Simulation summary

- C54 TiSi2 (Fddd, no. 70), uniaxial strain ∥ [001]: -1%: GGA-PBEsol lattice constant a 4.780 Å, lattice constant b 8.196 Å, lattice constant c 8.423 Å, density 4.188 g/cm³, mean distance to the nearest neighbour 2.510 Å, shortest distance from Ti to its first shell of neighbours 2.522 Å; vs observed: TiSi2 (Fddd): a = 4.8, b = 8.268, c = 8.552 Å (diffraction, on the paper's own axes); unstrained TiSi2 (Fddd): density 4.043 g/cm³
- ordered In0.75Al0.25P0.75As0.25 (P3m1, no. 156), uniaxial strain ∥ [0001]: +1.5%: r2SCAN meta-GGA lattice constant a 4.109 Å, lattice constant c 13.80 Å, density 4.440 g/cm³, mean distance to the nearest neighbour 2.506 Å, shortest distance from In to its first shell of neighbours 2.545 Å, longest distance from In to its first shell of neighbours 2.653 Å
- ordered ZnS0.875Se0.125 (P3m1, no. 156), (0001) biaxial strain, ε = -1.5%: GGA-PBE lattice constant a 3.813 Å, lattice constant c 25.55 Å, density 4.266 g/cm³, mean distance to the nearest neighbour 2.348 Å, shortest distance from Zn to its first shell of neighbours 2.340 Å, longest distance from Zn to its first shell of neighbours 2.467 Å
- Heusler SnMnNi2 (Fm-3m, no. 225), (111) biaxial strain, ε = -0.75%: GGA-PBEsol lattice constant a 5.944 Å, density 9.206 g/cm³, mean distance to the nearest neighbour 2.565 Å, shortest distance from Mn to its first shell of neighbours 2.563 Å, longest distance from Mn to its first shell of neighbours 2.606 Å, strain normal to the (111) plane 0.557 %; vs observed: unstrained SnMnNi2 (L2_1 Heusler, Fm-3m): a = 6.05 Å
- TaN (P63/mmc, no. 194): r2SCAN meta-GGA lattice constant a 2.907 Å, lattice constant c 5.901 Å, density 14.99 g/cm³, mean distance to the nearest neighbour 2.235 Å; vs observed: a = 3.048, c = 4.918 Å (diffraction); TaN (phase not stated): density 13.7 g/cm³ (bulk)
- CuNiB (Fdd2, no. 43): GGA-PBE lattice constant a 8.297 Å, lattice constant b 9.271 Å, lattice constant c 6.264 Å
- Pb3S2Se (Immm, no. 71), uniaxial strain ∥ [100]: +1.5%: GGA-PBEsol lattice constant a 4.281 Å, lattice constant b 5.974 Å, lattice constant c 12.55 Å, density 7.912 g/cm³, mean distance to the nearest neighbour 2.963 Å, shortest distance from Pb to its first shell of neighbours 2.954 Å
- AlIn2Sb3 (P3m1, no. 156): GGA-PBEsol lattice constant a 4.529 Å, lattice constant c 11.07 Å, density 5.254 g/cm³, mean distance to the nearest neighbour 2.741 Å
- W2MoSi6 (C2/m), +0.5% biaxial strain in the (010) plane: r2SCAN meta-GGA lattice constant a 8.485 Å, lattice constant b 3.199 Å, lattice constant c 9.680 Å, density 8.639 g/cm³, mean distance to the nearest neighbour 2.596 Å, shortest distance from Si to its first shell of neighbours 2.586 Å
- YScAlN3 (Imm2), at 12 GPa: GGA-PBEsol lattice constant a 3.089 Å, lattice constant b 4.532 Å, lattice constant c 9.283 Å, density 5.183 g/cm³, mean distance to the nearest neighbour 2.118 Å, shortest distance from N to its first shell of neighbours 2.045 Å
- WMo3O12 (Pm), -1.2% biaxial strain in the (001) plane: rVV10 lattice constant a 3.860 Å, lattice constant b 3.686 Å, lattice constant c 14.43 Å, density 5.369 g/cm³, mean distance to the nearest neighbour 1.782 Å, shortest distance from W to its first shell of neighbours 1.710 Å
- CuCo3 (I4/mmm, no. 139), (110) biaxial strain, ε = -0.8%: GGA-PBEsol lattice constant a 3.503 Å, lattice constant c 6.935 Å, density 9.381 g/cm³, mean distance to the nearest neighbour 2.458 Å, shortest distance from Co to its first shell of neighbours 2.458 Å, longest distance from Co to its first shell of neighbours 2.495 Å